Simulation summary

A neutral Se monovacancy (site 2 of 4) in ordered W0.25Mo0.75Se2 in Imm2, no. 44 (24-atom cell) was studied in HSE06 hybrid DFT, where its calculated width of the largest electronic gap close to EF equals 0.625 eV and its calculated HOMO-LUMO gap equals 0.625 eV.
Experiment gives undoped Cu2ZnGeS4 (stannite, I-42m) a band gap of 2.25 eV (300 K, direct). Within HSE06 hybrid DFT, C substituting for Zn in stannite Cu2ZnGeS4 in I-42m (1 in 5) (remark: doubtful) is found to have a calculated width of the largest electronic gap close to EF of 0.607 eV.
Within rSCAN, Te substituting for Sb in ordered GaP0.75Sb0.25 in Amm2, no. 38 (1 in 4) is found to have a calculated width of the largest electronic gap close to EF of 0.603 eV and a calculated HOMO-LUMO gap of 0.000 eV.
Within DFT (PBEsol), V substituting for Sn in SrCaSn2O6 in Pmn21 (1 in 8) (remark: doubtful) is found to have a calculated width of the largest electronic gap close to EF of 2.241 eV.
Ni substituting for Mg in C3 Mg2 in Pnnm, no. 58 (12.5% Ni) was studied in evGW@r2SCAN (remark: doubtful), where its calculated width of the largest electronic gap close to EF equals 2.110 eV.
A neutral native In interstitial in ordered InSe0.75S0.25 in Pm, no. 6 (32-atom cell) was studied in HSE06+D3(BJ), where its calculated width of the largest electronic gap close to EF equals 1.006 eV and its calculated HOMO-LUMO gap equals 0.000 eV.
Within HISS, a neutral N monovacancy (6-fold site) in Ca3 Mn1 N3 in Cmcm, no. 63 (56-atom cell) is found to have a calculated width of the largest electronic gap close to EF of 0.605 eV, a calculated HOMO-LUMO gap of 0.605 eV and a largest single-site spin moment (m_max) of 3.023 μ_B.
Within HSE06 hybrid DFT, a neutral native Ag interstitial in Ag1 Cl6 K1 Ru1 in P312, no. 149 (27-atom cell) (remark: doubtful: the cells may be in different spin or electronic states, so their differences needn't come from the stated change) is found to have a calculated width of the largest electronic gap close to EF of 1.069 eV.
Ge2 Pt5 Si3 Ti5 in Imm2, no. 44 was studied in GW (G0W0@PBEsol), where its calculated width of the largest electronic gap close to EF equals 1.290 eV and its calculated HOMO-LUMO gap equals 1.290 eV.
Au substituting for W in O4 Sr1 W1 in C2/c, no. 15 (1 in 4) was studied in GW (G0W0@r2SCAN), where its calculated width of the largest electronic gap close to EF equals 1.723 eV and its calculated HOMO-LUMO gap equals 1.661 eV.
Within DFT (PBEsol), Se substituting for Cl (3-fold site) in Cl8 Mn3 Na2 in R-3m, no. 166 (1 in 16) is found to have a calculated width of the largest electronic gap close to EF of 0.711 eV and a calculated HOMO-LUMO gap of 0.000 eV.
Within HSE06 hybrid DFT, Mn substituting for Ru in LiLa2RuO6 in C2/m (1 in 4) (remark: not the ground state) is found to have a calculated width of the largest electronic gap close to EF of 0.797 eV, a calculated HOMO-LUMO gap of 0.255 eV, a M_tot per cell of 11 μ_B and a largest single-site spin moment (m_max) of 2.723 μ_B.
Within HSE06 hybrid DFT, Ge substituting for Al (site 1 of 2) in Al2 In1 P3 in R3, no. 146 (1 in 16) is found to have a calculated width of the largest electronic gap close to EF of 1.519 eV, a calculated HOMO-LUMO gap of 0.339 eV, a M_tot per cell of 1 μ_B and a largest single-site spin moment (m_max) of 0.147 μ_B.
As measured, Ba2In2O5 (Ima2) has an optical gap of 2.94 eV (at an unstated temperature, by diffuse reflectance spectroscopy, on a polycrystal). Within PBE0, Zn substituting for In (6-fold site) in orthorhombic Ba2In2O5 (1 in 8) is found to have a calculated width of the largest electronic gap close to EF of 1.769 eV and a calculated HOMO-LUMO gap of 0.000 eV.
Experiment gives undoped Ba1 O3 Ti1 (perovskite, P4mm) a band gap of 3.3 eV (approximate). Pb substituting for Ti (site 1 of 2) in Ba1 O3 Ti1 in C222_1, no. 20 (1 in 6) was studied in LDA+U, where its calculated width of the largest electronic gap close to EF equals 2.171 eV and its calculated HOMO-LUMO gap equals 2.171 eV.
A neutral native Se interstitial in Al2 Mg1 Se4 in I-4, no. 82 (56-atom cell) was studied in HSE06 hybrid DFT, where its calculated width of the largest electronic gap close to EF equals 3.190 eV and its calculated HOMO-LUMO gap equals 3.190 eV.
Si substituting for Ge in ZrGeO4 in I41/a (25% Si) was studied in r2SCAN meta-GGA, where its calculated width of the largest electronic gap close to EF equals 4.554 eV and its calculated HOMO-LUMO gap equals 4.554 eV.
Within DD-r2SCANH, a neutral Tl vacancy (6-fold site) in CaTl2HgF6 in P1 (30-atom cell) (remark: doubtful) is found to have a calculated width of the largest electronic gap close to EF of 3.045 eV.
As1 K2 Li4 Sb1 in Pmm2, no. 25 was studied in r2SCAN meta-GGA, where its calculated width of the largest electronic gap close to EF equals 1.165 eV and its calculated HOMO-LUMO gap equals 1.165 eV.
Sb substituting for Ge in Ba2 Ge1 P2 in P2_1/c, no. 14 (1 in 8) was studied in DFT (PBEsol), where its calculated width of the largest electronic gap close to EF equals 0.346 eV and its calculated HOMO-LUMO gap equals 0.000 eV.
A neutral Se-on-Be antisite (site 2 of 2) in Be3ZnS2Se2 in Cmm2 (32-atom cell) was studied in evGW0@r2SCAN, where its calculated width of the largest electronic gap close to EF equals 2.484 eV and its calculated HOMO-LUMO gap equals 2.484 eV.
Within HSE06 hybrid DFT, Al1 C2 O6 Rb1 in R-3, no. 148 is found to have a calculated width of the largest electronic gap close to EF of 6.761 eV and a calculated HOMO-LUMO gap of 6.761 eV.
Within HSE06 hybrid DFT, Ge substituting for B in B1 C1 Na1 in P6_3/mmc, no. 194 (1 in 18) is found to have a calculated width of the largest electronic gap close to EF of 1.597 eV and a calculated HOMO-LUMO gap of 0.000 eV.
Bi2 O2 Se1 in I4/mmm, no. 139 was studied in r2SCAN+D4, where its calculated width of the largest electronic gap close to EF equals 0.879 eV and its calculated HOMO-LUMO gap equals 0.879 eV.
Within MS0, Se substituting for Sb (site 4 of 6) in ordered In0.625Al0.375Sb in Amm2, no. 38 (1 in 16) is found to have a calculated width of the largest electronic gap close to EF of 0.283 eV and a calculated HOMO-LUMO gap of 0.000 eV.
Experiment gives undoped In2Ge2O7 (C2/m) a band gap of 4.43 eV. Within BEEF-vdW, Ta substituting for Ge in thortveitite-type In2Ge2O7 (1 in 8) is found to have a calculated width of the largest electronic gap close to EF of 2.153 eV and a calculated HOMO-LUMO gap of 0.000 eV.
Sr substituting for La (site 3 of 4) in La1 P2 in Cc, no. 9 (1 in 8) was studied in HSE06 hybrid DFT, where its calculated width of the largest electronic gap close to EF equals 0.915 eV and its calculated HOMO-LUMO gap equals 0.000 eV.
A neutral Sc antisite on the In site (site 3 of 3) in Ga3 In3 N8 Sc2 in P3m1, no. 156 (48-atom cell) was studied in RS-DDH, where its calculated width of the largest electronic gap close to EF equals 1.903 eV and its calculated HOMO-LUMO gap equals 1.903 eV.
Within HSE06 hybrid DFT, SrCa2ZnO4 in Cmcm is found to have a calculated width of the largest electronic gap close to EF of 4.613 eV and a calculated HOMO-LUMO gap of 4.613 eV.
Within HSE03, a neutral Ga antisite on the In site in Ga1 In1 S1 Se1 in Pmn2_1, no. 31 (32-atom cell) is found to have a calculated width of the largest electronic gap close to EF of 1.750 eV and a calculated HOMO-LUMO gap of 1.750 eV.
Cu substituting for Cd in Mg2CdZnO4 in I-42m (1 in 8) was studied in HSEsol (remark: doubtful), where its calculated width of the largest electronic gap close to EF equals 2.716 eV.
Se substituting for Te (site 5 of 5) in Bi2 S1 Sb2 Te5 in Cm, no. 8 (1 in 15) was studied in rev-vdW-DF2, where its calculated width of the largest electronic gap close to EF equals 0.325 eV and its calculated HOMO-LUMO gap equals 0.325 eV.